Calculated properties

We ran r2SCAN meta-GGA on sodium molybdenum oxide (NaMo2O6) (space group Fm-3m) and found that its ratio of the second-greatest to the greatest of the three principal plasma energies is 1, its mean ε2 of the transitions between bands from 800 to 2500 nm is 0.3, its mean absorption of a small sphere in water from 700 to 1350 nm is 35.8 μm² per μm³ and its mean absorption of a small sphere in water from 400 to 700 nm is 3.3 μm² per μm³.
When lithium calcium rhodium hydride (LiCa4Rh3H12) (space group Im-3m) is calculated with phonons alone in r²SCAN, at 300 K, the mean free path of electrons at 300 K in r2SCAN is 31.5 nm.
When bismuth tantalum oxide (BiTaO4) (space group P2/c) is calculated with r2SCAN meta-GGA, the density is 9.43 g/cm³, the energy above competing phases is 30 meV/atom and the cohesive energy is 6.00 eV/atom. When BiTaO4 (phase not stated) is measured, the density is 9.149 g/cm³ (from XRD lattice parameters).
We ran r²SCAN, for the best-conducting or the mean polarisation on the Li-Cd-In compound LiCdIn (space group Pmma) and found that its energy of the lowest plasmon for the best-conducting or the mean polarisation is 10.01 eV.
When Ni2MnGeO6 (space group R3) is calculated with PET-OMat, the rise of pressure for each kelvin at fixed volume and 300 K by a learned potential is 3.83 MPa/K.
We ran linear response in r²SCAN on lanthanum aluminum oxide (La3AlO) (space group Pm-3m) and found that its electron-phonon coupling λ is 0.31.
When TmPd4Al (space group I4/mmm) (element: Al) is calculated with r²SCAN, with a core hole, the mean Al 2p3/2 binding energy with a core hole is 72.64 eV and the range of the Al 2p3/2 binding energies over the sites is 0.00 eV.
When CeSiO4 (space group I41/amd) is calculated with r2SCAN meta-GGA, the volume is 12.7 Å³/atom. Experimentally, CeSiO4 (I41/amd) has a volume of 12.49 Å³/atom (diffraction).
We ran r²SCAN+rVV10 on rubidium hafnium bromide (Rb2HfBr6) (space group P63mc) and found that its energy of formation is -1.85 eV/atom.
When lithium platinum oxide (LiPtO2) (space group Pmmm) is calculated with r2SCAN meta-GGA, the volume is 11.2 Å³/atom.
We ran r2SCAN meta-GGA on Ca3Rh3SiAs2 (space group P-62m) and found that its density is 6.15 g/cm³, its cohesive energy is 4.66 eV/atom and its states at Fermi level is 0.328 per eV per atom.
When cadmium bromide (CdBr2) (space group Pnnm) is calculated with r²SCAN+rVV10, the energy of formation is -1.00 eV/atom. In experiments on CdBr2 (hexagonal), the formation enthalpy is -316.2 kJ/mol (298 K).